Simulation summary

When trigonal MgCd2ZnS4 in P3m1 (+1% uniaxial deformation along [1-100]) is calculated with PBEsol, the V/N is 23 Å³/atom. We ran HSE06 on monoclinic MnPS4 in C2/m and found that its total magnetic moment per atom is 0.7 μ_B/atom. When a sheet of TiS2 (on the lattice of TiSe2) is calculated with PET-OMat-S (machine-learned potential), the lowest optical-branch frequency at the BZ center (negative for an imaginary mode) is -64.15 cm⁻¹. When Al4PN3 in Cm is calculated with optB88-vdW, the longitudinal wave velocity of the polycrystalline aggregate is 9.311 km s⁻¹, the polycrystalline transverse sound velocity is 5.313 km s⁻¹ and the ΘD (elastic) is 746.9 K. When h-boron nitride in P6_3/mmc (under biaxial strain of -0.5% in the (0001) plane) is calculated with rev-vdW-DF2, the V/N is 9 Å³/atom. In experiments on unstrained BN (P63/mmc), the volume is 9.04 Å³/atom (diffraction). We ran LDA on cubic AuMn in Pm-3m (remark: not the ground state) and found that its V/N is 15 Å³/atom. We ran PET-MAD-S 1.6 (machine-learned potential) on trigonal SnZnSeTe in P3m1 and found that its elastic stiffness coefficient c11 is 51.58 GPa, its elastic stiffness coefficient c12 is 22.41 GPa, its elastic stiffness coefficient c13 is 18.30 GPa, its elastic stiffness coefficient c33 is 37.91 GPa and its elastic stiffness coefficient c44 is -2.41 GPa. When hexagonal MoSSe in P-6m2 (-1% uniaxial deformation along [11-20]) is calculated with optB88-vdW (remark: doubtful), the me* is 0.68 mₑ. When trigonal InGa2Sb2As in P3m1 (under biaxial strain of -0.5% in the (11-20) plane) is calculated with MACE-MPA-0 (machine-learned potential), the V/N is 30 Å³/atom. We ran PET-OMAD-S (machine-learned potential) on tetragonal Mg2SnSiN4 in I-4 and found that its bulk modulus K is 147 GPa. When orthorhombic MoW3Te8 in Imm2 is calculated with rev-vdW-DF2, the lowest optical-branch frequency at the BZ center (negative for an imaginary mode) is 18.85 cm⁻¹. We ran EAM (force field) on tetrataenite (NiFe) (+1% uniaxial deformation along [001]) (remark: without LO-TO splitting) and found that its highest phonon wavenumber at q = 0 (without LO–TO splitting) is 293 cm⁻¹. When orthorhombic Na3AlCSe in Ima2 (under biaxial strain of -1% in the (001) plane) is calculated with HSE06@PBE, the calculated lowest direct bandgap is 1.713 eV. We ran PBEsol on rhombohedral GeSi13 in R3m and found that its V/N is 20 Å³/atom. We ran B3LYP on cubic BST 50/50 in Fm-3m and found that its calculated lowest direct bandgap is 3.634 eV. In experiments on BaSrTi2O6 (alloy, Pm-3m), the smallest direct gap is 3.96 eV (film, optical transmittance). We ran PBE on tetragonal KGdIr2Se6 in P4/mmm and found that its length of lattice vector a is 4.824 angstrom, its c lattice constant is 10.29 angstrom, its crystal density is 7.316 g cm⁻³, its mean distance to the closest neighbouring atom is 2.659 angstrom, its min. Se–1NN distance is 2.382 angstrom and its distance from Se to its farthest first-shell neighbor is 3.411 angstrom. When cubic Ta3VC4 in Pm-3m is calculated with WC, the density of states within about 0.2 eV of the Fermi energy is 0.425 states/eV per atom. When monoclinic Rb3Co2ZnF9 in Cm is calculated with PBE+U, the V/N is 15 Å³/atom. We ran LDA on monoclinic FeNbS4 in P2/m and found that its total magnetic moment per atom is 0.1 μ_B/atom. When RuNi2Cu2 in C2/m (-1.5% biaxial strain in the (100) plane) is calculated with PBEsol, the length of lattice vector a is 7.936 angstrom, the unit cell dimension b is 3.493 angstrom, the c lattice constant is 5.574 angstrom, the crystal density is 10.12 g cm⁻³, the mean distance to the closest neighbouring atom is 2.472 angstrom and the min. Ni–1NN distance is 2.471 angstrom. When cubic SnC7 in P-43m is calculated with GFN1-xTB (tight binding), the bulk modulus K is 357 GPa. We ran LDA on FeAl in Pm-3m (at 7.5 GPa) and found that its density of states within about 0.2 eV of the Fermi energy is 1.020 states/eV per atom, its average Fermi velocity is 3.381 10⁵ m/s, its electron spin polarization in an energy window around EF is -71.75 % and its largest atomic spin magnetic moment is 0.773 μ_B. In the lab, FeAl (Pm-3m) at ambient pressure shows an ordered moment of 0 μB (for Fe). We ran PBEsol on cubic Ca2AuN in Fm-3m (remark: doubtful: the gap is so narrow that the bands may be inverted) and found that its harmonic average of the effective mass of holes over crystal directions is 0.231 mₑ. When orthorhombic Cs2Pt3S2Se2 in Fmm2 is calculated with PET-OMAD-S+D3(BJ) (machine-learned potential) (remark: without LO-TO splitting), the highest phonon wavenumber at q = 0 (without LO–TO splitting) is 350 cm⁻¹. We ran PBEsol on Cr5FeSe3Te3 in P3m1 and found that its V/N is 18 Å³/atom. We ran PBE on c-trizirconium tetranitride and found that its formation enthalpy is -1.7 eV per atom. When beta-trisilicon tetranitride in P6_3/m (P63/m symmetry prior to optimization) is calculated with PBEsol, the V/N is 10 Å³/atom. As measured, it has a volume of 10.39 Å³/atom (150 K, diffraction). We ran PBE on monoclinic Nb3WO8 in P2/m and found that its density of states within about 0.4 eV of the Fermi energy is 0.439 states/eV per atom. We ran WC on Mo5TiN6 in P-3m1 and found that its density of states within about 0.4 eV of the Fermi energy is 0.641 states/eV per atom. We ran MS2 on Ta in Fm-3m and found that its density of states within about 0.2 eV of the Fermi energy is 1.176 states/eV per atom and its average Fermi velocity is 5.791 10⁵ m/s. When tetragonal mercury monochloride in I4/mmm (under biaxial strain of -2% in the (100) plane) is calculated with r2SCAN+D3(BJ), the calculated lowest direct bandgap is 3.507 eV. We ran PBE+D3 on a nanosheet of zinc selenogallate and found that its mean 2D Young's modulus is 85.65 N/m.